Crystal  Symmetry  Case  observed  Functional  Remark  Result
forsterite (Mg2SiO4)  Pnma, no. 62  -  -  B3LYP  -  elastic constant C33 322 GPa; elastic constant C44 77.8 GPa; elastic constant C66 59.2 GPa
orthorhombic KY(TeO3)2  Pnma, no. 62  -  -  r2SCAN+rVV10, corrected for spin-orbit coupling  -  formation energy -2.07 eV per atom
tetragonal CuFeSe2  P-42m, no. 111  -  CuFeSe2 (P-42c): volume 21.12 Å³/atom (diffraction)  BLYP  -  volume 23.6 Å³ per atom
tetragonal BiOBr  P4/nmm, no. 129  -  -  r2SCAN+rVV10  -  cohesive energy 3.59 eV per atom
cubic Fe2MnGa  Fm-3m, no. 225  -  -  BLYP  -  lattice constant a 5.767 Å
orthorhombic BaEu2ZnO5  Pnma, no. 62  -  -  revPBE+D3  -  formation energy -2.51 eV per atom
alpha-Bi2O3  -  -  volume 16.47 Å³/atom (diffraction)  BEEF-vdW  -  volume 17.7 Å³ per atom
Tl4PbTe3  I4/mcm  -  volume 31.96 Å³/atom (diffraction)  revPBE  -  volume 35.8 Å³ per atom
tetragonal GdRh2Si2  I4/mmm, no. 139  -  -  r2SCAN+D3  -  spin moment of Gd 7.14 μB
TiAl3-type VPt3  -  -  -  r2SCAN  -  cohesive energy 5.92 eV per atom
Cs3Sb2I9  P-3m1  -  volume 46.04 Å³/atom (diffraction)  optB86b-vdW  -  volume 45.0 Å³ per atom
orthorhombic Cs2HgSn3S8  P212121, no. 19  -  band gap 2.72 eV (orthorhombic)  AM05  it relaxed far from the starting structure  calculated band gap 1.92 eV
orthorhombic MoI2  Cmce, no. 64  -  formation enthalpy -0.363 eV/atom  PBE+U  it relaxed far from the starting structure  formation energy -0.12 eV per atom
rock-salt CoO  -  -  zone-centre LO phonon 520 cm⁻¹ (rock-salt, neutron scattering)  PBE+U  the mean of the levels into which its lower symmetry splits it  LO phonon at Γ 522 cm⁻¹
orthorhombic CsTmCdTe3  Cmcm, no. 63  on the r2SCAN+rVV10 structure  band gap 2.01 eV (orthorhombic)  B3LYP  4f levels left out  calculated least direct gap 2.67 eV
zincochromite (ZnCr2O4)  -  -  a = 8.327 Å (spinel, X-ray diffraction)  revPBE  -  lattice constant a 8.445 Å
MgAl2O4 spinel  -  on the r2SCAN structure  -  G0W0 from PBE  -  calculated band gap 8.32 eV
EuSe2  I4/mcm  -  -  AM05  -  spin moment of Eu 6.67 μB
B2 ScPt  Pm-3m  -  a = 3.27 Å (CsCl type)  optB86b-vdW  -  lattice constant a 3.277 Å
weissbergite (TlSbS2)  P-1, no. 2  -  a = 6.123, b = 6.293, c = 11.838 Å (on the paper's own axes)  revPBE+D3  D3 may have made this false  lattice constant a 6.288 Å; lattice constant b 6.417 Å; lattice constant c 11.909 Å; cell angle α 102.20 degrees; cell angle β 99.28 degrees; cell angle γ 103.53 degrees
CeRhAs  Pnma  -  -  vdW-DF3-opt2  -  elastic constant C33 213 GPa; elastic constant C44 33.5 GPa; elastic constant C66 41.6 GPa
Cs2ZnSn3Se8  P212121  -  band gap 2.12 eV (orthorhombic)  RPBE  it relaxed far from the starting structure  calculated least direct gap 1.47 eV
aragonite-type PbCO3  -  -  a = 5.19 Å (oP20, on the paper's own axes)  BLYP  -  lattice constant a 6.445 Å; lattice constant b 5.291 Å; lattice constant c 8.642 Å
beta-pyrochlore RbOs2O6  -  -  -  r2SCAN+D4  -  formation energy -1.35 eV per atom
rock-salt TmTe  Fm-3m  4f electrons in the valence  -  r2SCAN0  -  formation energy -1.66 eV per atom
thenardite-type Cd2SiO4  -  on the r2SCAN structure  -  AFQMC  in a supercell of 14 atoms, carried to the infinite crystal by the RPA  volume 12.4 Å³ per atom
wurtzite ZnO  P63mc, no. 186  -  a = 3.25, c = 5.206 Å  LDA  -  lattice constant a 3.187 Å; lattice constant c 5.152 Å
CsCl-type HfRh  -  -  volume 16.80 Å³/atom (diffraction)  rVV10  -  volume 17.8 Å³ per atom
orthorhombic Ni2Si  Pnma, no. 62  -  -  r2SCAN  -  cohesive energy 5.19 eV per atom
greenockite (CdS)  -  -  a = 4.136, c = 6.714 Å (hexagonal, 300 K)  r2SCAN  -  lattice constant a 4.167 Å
cubic BaB6  Pm-3m, no. 221  -  -  PBE+D3  -  bulk modulus 152 GPa
Cr  Im-3m  -  C44 100 GPa (bcc, single crystal, 300 K, adiabatic)  revPBE+D3  -  elastic constant C33 496 GPa; elastic constant C44 114 GPa; elastic constant C66 114 GPa